DFT results

monoclinic C₁₂H₈CuN₄S₂ (C2/c)
functional: r2SCAN+rVV10
other spins edge below the valence band top: 0.02 eV
other spins edge above the conduction band bottom: 0.77 eV

orthorhombic MgB₁₂C₂ (Imma)
functional: DFT (r2SCAN)
mean electron effective mass: 0.56 m_e

C14 Laves phase Re₂Sc
functional: DFT (r2SCAN)
interband ε2 (3 eV): 17
interband ε2 (5 eV): 12

cubic SnCr₂Te₄ (Fd-3m)
functional: r2SCAN+rVV10
mean Bader charge (Cr): 0.99 e
mean Bader charge (Sn): 0.64 e
mean Bader charge (Te): -0.65 e

rhombohedral InHoBa₃S₆ (R-3c)
functional: r2SCAN+rVV10
mean electron effective mass: 0.73 m_e

tetragonal InCeOSe₂ (P4/nmm)
functional: DFT (r2SCAN)
density: 6.47 g/cm³

tetragonal Ni₂SrP₂ (I4/mmm)
functional: DFT (r2SCAN)
interband ε2 (0.5 eV): 52
interband ε2 (0.75 eV): 32
interband ε2 (1 eV): 19
interband ε2 (1.25 eV): 10
interband ε2 (1.5 eV): 8.9
interband ε2 (2 eV): 4.5

tetragonal W₄LaNa₅O₁₆ (I4₁/a)
functional: DFT (r2SCAN)
volume: 14.9 Å³/atom
experiment: volume = 15.02 Å³/atom (300 K, diffraction)